How well do first-principles methods describe C6H10N4O6 (C2/c)?

### Volume
| source | value | notes |
|---|---|---|
| r2SCAN+rVV10 | 9.29 Å³/atom | calculated |
| experiment | 9.65 Å³/atom | 100 K, diffraction |